First-principles data

When InGaS2 in R3m is calculated with PBE+D3(BJ), the volume is 24 Å³ per atom. When NbMo in Cmmm is calculated with SCAN, the near-Fermi-level density of states (DOS, window half-width ≈ 0.2 eV) is 0.599 states/eV per atom and the Fermi velocity averaged over the Fermi surface is 7.804 10⁵ m/s. We ran GGA-PBEsol on Ag$_{3}$VO$_{4}$ (silver orthovanadate) in C2/c, #15 ((001) in-plane biaxial strain of +3%) and found that its CBM effective mass is 1.43 m₀. When Pb2SnNbO6 in P4/mmm is calculated with GGA-PBEsol, the ρ is 8.857 g/cm^3, the mean nearest-neighbour distance is 2.182 Å, the lattice parameter a is 4.077 Å, the c lattice constant is 8.144 Å and the average of the 6 shortest interatomic distances from the Nb site is 2.016 Å. We ran LDA on Ba2TiTaO6 in P4/mmm and found that its near-Fermi-level density of states (DOS, window half-width ≈ 0.2 eV) is 0.229 states/eV per atom. We ran SevenNet-0 (machine-learned potential) on Ba2 Cu1 S3 in P-6, #174 (remark: without LO-TO splitting) and found that its highest optical phonon frequency at Γ is 327 1/cm. We ran GGA-PBE on Fe6CoPt in P4/mmm (-1.2% uniaxial strain along [110]) and found that its near-Fermi-level density of states (DOS, window half-width ≈ 0.2 eV) is 0.610 states/eV per atom, its spin polarization P close to the Fermi level is -45.23 %, its maximum local spin moment is 2.749 Bohr magnetons, its E$_{strained}$ − E$_{unstrained}$ is 0.838 meV per atom and its applied uniaxial stress (σ > 0 for tension) is -1.694 GPa. When 1T-palladium ditelluride (at a pressure of 1.5 GPa) is calculated with r²SCAN, the calculated band gap E$_{g}$ is 0.0 eV. In experiments on PdTe2 (P-3m1) at ambient pressure, the band gap is 0 eV (a metal, no gap). We ran GGA-PBE on C in Fd-3m (-2% biaxial strain in the (001) plane) and found that its CBM effective mass is 0.40 m₀. In experiments on unstrained C (diamond, Fd-3m), the electron mass is 0.386 m_e (single crystal, conductivity, time-resolved cyclotron resonance). We ran HSE06@PBE on a 2D sheet of S3 Se1 Sn2 (in-plane strain: +3%, biaxial) and found that its calculated band gap E$_{g}$ is 2.0 eV. We ran revPBE on Ni3 Pd2 Ru1 Si3 in Amm2, #38 ((001) in-plane biaxial strain of -1.5%) and found that its volume is 13 Å³ per atom. We ran PBE0@PBE on Hf3 S6 Se2 Zr1 in Cm, #8 and found that its calculated min. direct gap is 1.998 eV. When Ag2 Co1 Cu1 in P-6m2, #187 ((0001) in-plane biaxial strain of +0.5%) is calculated with r²SCAN, the near-Fermi-level density of states (DOS, window half-width ≈ 0.2 eV) is 0.433 states/eV per atom, the Fermi velocity averaged over the Fermi surface is 6.500 10⁵ m/s, the spin polarization P close to the Fermi level is -37.40 % and the maximum local spin moment is 2.104 Bohr magnetons. We ran PET-OMat-S (machine-learned potential) on Mg2 S3 Se1 Zn2 in P1, #1 (P1-type order, 50% pairs of dissimilar atoms) and found that its E$_{form}$ is -1.1 eV atom⁻¹. When Ge1 Si1 Ta2 in Immm, #71 is calculated with r²SCAN, the E$_{form}$ is -0.1 eV atom⁻¹. We ran SevenNet-l3i5 (machine-learned potential) on Ge1 Sc2 Se1 Te3 in Imm2, #44 ((001) in-plane biaxial strain of -1.2%) and found that its E$_{strained}$ − E$_{unstrained}$ is 2.997 meV per atom and its mean in-plane stress (negative in compression) is -1.471 GPa. We ran PBE0@PBE on cubic lanthanum aluminate in Pm-3m, #221 and found that its calculated min. direct gap is 6.037 eV. Experimentally, LaAlO3 (perovskite, R-3c) has a band gap of 5.6 eV. When Cd1 Te4 Zn3 in P-43m, #215 is calculated with GGA-PBEsol, the volume is 29 Å³ per atom. When alpha-manganese telluride ((0001) in-plane biaxial strain of -1%) is calculated with LDA, the Fermi velocity averaged over the Fermi surface is 3.463 10⁵ m/s, the maximum local spin moment is 4.140 Bohr magnetons, the E$_{strained}$ − E$_{unstrained}$ is 1.164 meV per atom and the mean in-plane stress (negative in compression) is -0.909 GPa. Measurements on unstrained MnTe (NiAs type, P63/mmc) find an ordered moment of 5 μB (for Mn). We ran GW (G0W0 from PBE) on YSeH in P-6m2 (+2.4% uniaxial strain along [11-20], other dimensions held) and found that its calculated min. direct gap is 2.846 eV. We ran LDA on Li$_{2}$TiO$_{3}$ (lithium metatitanate) in C2/c, #15 (in the Li$_{2}$ZrO$_{3}$ lattice) and found that its CBM effective mass is 1.10 m₀. We ran GGA-PBEsol on Ruddlesden–Popper Sr$_{2}$FeO$_{3}$F (moments aligned ferromagnetically) and found that its E$_{form}$ is -2.6 eV atom⁻¹. We ran GGA-PBEsol on EuS in Fm-3m and found that its volume is 23 Å³ per atom. Experimentally, it has a volume of 26.58 Å³/atom (diffraction). We ran GGA-PBE on Mo1 Pt2 in Immm, #71 ((001) in-plane biaxial strain of -1.2%) and found that its calculated band gap E$_{g}$ is 0.0 eV. When HfTiO4 in Pmc21 is calculated with GGA-PBEsol, the hole effective mass (harmonic mean over directions) is 3.724 m₀. When Al1 Ga1 O3 in R3c, #161 ((10-10) in-plane biaxial strain of -0.75%) is calculated with PET-OMAD-S (machine-learned potential), the E$_{strained}$ − E$_{unstrained}$ is 1.309 meV per atom and the mean in-plane stress (negative in compression) is -3.150 GPa. We ran B3LYP on Ge1 Sc2 Te4 in R-3m, #166 and found that its calculated band gap E$_{g}$ is 1.8 eV. We ran r²SCAN+rVV10 on MoW in P4/mmm and found that its calculated band gap E$_{g}$ is 0.0 eV. When AuCuSn8 in C222 (+1% uniaxial strain along [100]) is calculated with MACE-MPA-0 (machine-learned potential), the volume is 25 Å³ per atom. We ran GGA-PBEsol on Ga1 N2 Y1 in Pmc2$_{1}$, #26 (remark: doubtful) and found that its static relative permittivity is 14. We ran MACE-MPA-0 (machine-learned potential) on Sr2TaSnO6 in P4/mmm and found that its G$_{VRH}$ is 64.20 GPa, its aggregate Young's modulus Y (VRH) is 148.9 GPa, its C11 is 134.3 GPa, its C12 is 32.74 GPa, its C13 is 27.56 GPa and its C33 is 226.9 GPa. When Cd1 Nb2 S7 Zn1 in C2, #5 is calculated with GGA-PBEsol, the calculated band gap E$_{g}$ is 0.6 eV.